Calculated properties

formula & space group & system & theory & remark & calculated band gap [eV] & lab value \\
\hline
W6MoN7 & P-6m2 & +3% (11-20) biaxial strain & DFT (PBEsol) & - & 0.00 & - \\
GaPN2 & P-62m & - & rev-vdW-DF2 & - & 0.00 & - \\
Fe7Co & Pmmm & - & DFT (PBE) & doubtful & 0.00 & - \\
LiCoPO4 & I-4 & - & DFT (PBE) & - & 1.30 & LiCoPO4 (Pnma): optical gap 4.6 eV (powder, main absorption edge in diffuse reflectance) \\
SbNi3 & Pmmn & - & SCAN & - & 0.00 & - \\
SnSi3Ge4 & Amm2 & -3% (001) biaxial strain & MS2 & doubtful: so small a gap may close between the k-points & 0.03 & - \\
In2GaAlO6 & P-6m2 & -1.5% biaxial strain in the (0001) plane & PBE+D3 & - & 1.99 & - \\
dicobalt boride (Co2B) & I4/mcm & - & DFT (PBE) & - & 0.00 & band gap 0 eV (a metal, no gap) \\
CsNiCl3-type cesium cadmium tribromide & - & - & DFT (PBE) & - & 2.88 & optical gap 4.1 eV (experimental value quoted from earlier work) \\
strontium zirconium oxide (SrZrO3) & P4mm & - & HSE06@PBE & - & 5.24 & - \\
luzonite-type In3GaAs4 & P-43m & - & HSE06 hybrid DFT & - & 0.58 & In0.75Ga0.25As (alloy, F-43m): band gap 0.57 eV (12 K, band-to-band photoluminescence peak) \\
W2S3Te & Imm2 & +1% [100] uniaxial strain & B3LYP & - & 1.22 & - \\
ZrH4 & Cmcm & - & rev-vdW-DF2 & - & 1.47 & - \\
InAlPSb & Pmm2 & -1% (001) biaxial strain & GW (G0W0@PBE) & - & 0.65 & - \\
SnSi2GeSe8 & P2 & - & HSEsol & - & 2.13 & - \\
Al2PSb & R-3m & - & DFT-LDA & - & 0.00 & - \\
NbVO5 & Pmn2_1 & - & PBE+U & - & 1.79 & - \\
Ge2N2O & Cmc2_1 & - & PBE0@PBE & - & 4.74 & - \\
LuTiSeO6 & P312 & under an applied pressure of 4 GPa & DFT (PBE) & - & 0.00 & - \\
IrNiGeSi & Pm & -2.25% biaxial strain in the (001) plane & DFT-LDA & - & 0.00 & - \\
ZrTiSe4 & P-4m2 & - & DFT (PBE) & - & 0.00 & - \\
InGaAs2 & Cm & +0.8% [010] uniaxial strain & PBE0 & - & 1.38 & Ga0.5In0.5As (alloy, F-43m): band gap 0.72 eV (polycrystal, 300 K, direct, n = 5e16 to 2.5e18 cm-3, photoconductivity) \\
Hf2ZrGeO8 & P2/m & - & TPSS & - & 2.78 & - \\
MgZnSeTe & Pmm2 & - & PBEsol+U & - & 1.30 & - \\